BiTeI, Si at the Bi position in a sheet, doped with 25% silicon, biaxially strained in-plane by +0.75% | RPBE (remark: doubtful) | VBM depth below vacuum: 5.10 eV
SO6I2 (C2/c), sheet, 2 layers | LDA | VBM depth below vacuum: 7.37 eV
Mg₂ZnCdW₄O₁₆ (C2, #5) | PBE | average electron effective mass: 2.13 m₀
Sc2InN3 (C2/m), (100) surface, 14.4 Å film | PBE | CBM depth below vacuum: 3.78 eV
MgGeO₃ (C2/m, #12) | RPBE | average electron effective mass: 0.33 m₀
α-cristobalite GeO₂, (001) surface plane, slab thickness = 5.4 Å | PBE+D3 | specific surface energy: 1.51 J/m2
A15 Mo3Ge (Pm-3n), Ga substituting for Ge, 25% Ga | r2SCAN | lattice parameter a: 4.941 angstrom | ⟨dNN⟩ (dopant site, 12-fold coordination): 2.763 angstrom | relative change in volume per atom: 0.024 %
Pd4Ni2Si3 (Amm2), (010) surface, 15.9 Å film | PBEsol | mean distance to the closest neighbouring atom: 2.346 angstrom | film thickness t from the outermost nuclear positions: 14.67 angstrom | minimum interatomic distance: 2.271 angstrom
In₃GaTe₂Se₂ (P3m1, #156), I at the Te position (next to 3 Ga), 1 in every 8 substituted | PBE+D3(BJ) | lattice parameter a: 4.135 angstrom | c-axis length: 16.66 angstrom | ⟨dNN⟩ (dopant site, 3-fold coordination): 2.877 angstrom | relative change in volume per atom: 1.047 %
Ni (Fm-3m), (111) surface, 10.2 Å film | WC | density of states within about 0.2 eV of the Fermi energy: 1.716 states/eV per atom | degree of spin polarisation around EF: -79.93 % | maximum local spin moment: 0.703 μB
Nb₄TiN₅ (I4/mmm, #139) | PBE | lattice parameter a: 3.095 angstrom | c-axis length: 22.11 angstrom | mass density: 7.677 g cm⁻³ | mean distance to the closest neighbouring atom: 2.157 angstrom | minimum interatomic distance: 2.064 angstrom
TiGe₂O₆ (C2, #5), (001) surface plane, slab thickness = 5.9 Å | HSE06 | calculated min. direct gap: 4.509 eV
Cr₃AlO₄Cl₄, neutral Cr vacancy (6-fold site) in a sheet, periodic cell with 24 atoms | LDA (remark: doubtful) | work function Φ: 6.19 eV
anatase TiO2 (I41/amd), (110) surface, 4.0 Å film | r2SCAN+rVV10 | specific surface energy: 1.88 J/m2; vs experiment: TiO2 (anatase, I41/amd): mean surface energy 0.7 J/m²
beta-NiS, (112̄0) surface plane, slab thickness = 4.7 Å | r2SCAN | work function Φ: 5.23 eV
RuNiGe₂ (P2₁, #4), (100) surface plane, slab thickness = 14.3 Å | PBE | work function Φ: 4.40 eV
Hf₃ZrNb₄N₈ (P6̄m2, #187) | PET-MAD-S 1.6 (machine-learned potential) | E_f: -1.65 eV per atom
WMoS₂Te₂ (P3m1, #156), In at the W position, 1 in every 4 substituted | PBE (remark: doubtful: it includes the strain energy of another functional's geometry) | energy of substitution: 3.23 eV
HfAgGa₂ (P4/mmm, #123), neutral Hf-on-Ag antisite, 32-atom cell, chemical potentials of the pure elements | PET-MAD-S 1.6 (machine-learned potential) | formation energy E_f: 0.00 eV
WMoO₆ (Pm, #6) | LDA (remark: doubtful) | average electron effective mass: 0.81 m₀
GeSi₉C₂ (P3m1, #156), As at the Si position (site 2 of 9), As doping level: 2.78% | PBE | lattice parameter a: 3.645 angstrom | c-axis length: 18.31 angstrom | ⟨dNN⟩ (dopant site, 4-fold coordination): 2.391 angstrom | relative change in volume per atom: 0.169 %
AlGaCl6, Hg substituting for Ga in a sheet, 1 in 4 | PBEsol | work function Φ: 7.37 eV
NbS₂ (P6₃mc, #186) | LDA | density of states within about 0.2 eV of the Fermi energy: 0.558 states/eV per atom
Ga₂NP (R3m, #160), (112̄0) surface plane, slab thickness = 5.3 Å | PBEsol | VBM depth below vacuum: 5.21 eV
La₂Sb (I4/mmm, #139), (100) surface plane, slab thickness = 6.9 Å | PBEsol | calculated band gap: 0.00 eV; vs experiment: bulk La2Sb (I4/mmm): band gap 0 eV (a metal, no gap)
Mg₂SnSiN₄ (I4̄, #82), neutral Si self-interstitial, 32-atom cell, chemical potentials of the pure elements | r2SCAN (remark: doubtful: it includes the strain energy of another functional's geometry) | formation energy E_f: 5.26 eV
Mg₃CdCu₈ (P4̄m2, #115), neutral Cu vacancy (site 1 of 2), periodic cell with 24 atoms | PBEsol | density of states within about 0.4 eV of the Fermi energy: 0.366 states/eV per atom
GaAlN₂ (Pmn2₁, #31), (100) surface plane, slab thickness = 7.9 Å | PBE | specific surface energy: 1.94 J/m2
CdMg₃ZnTe₅ (Pm, #6) | PET-OMat-S (machine-learned potential) | polycrystalline transverse sound velocity: 1.754 km s⁻¹ | θD from the mean sound velocity: 181.1 K
Ta₂MoSi₆ (C222, #21) | PET-MAD-S 1.6 (machine-learned potential) | E_f: -0.43 eV per atom
PdNiSn₂ (Pmn2₁, #31) | PBEsol | lattice parameter a: 3.859 angstrom | b: 6.033 angstrom | c-axis length: 6.080 angstrom | mass density: 9.442 g cm⁻³ | mean distance to the closest neighbouring atom: 2.587 angstrom | minimum interatomic distance: 2.586 angstrom
MgSiP2 (Pna21) | PBE | mean atomic volume: 21.3 Å3/atom; vs experiment: MgSiP2 (I-42d): volume 20.65 Å³/atom (diffraction)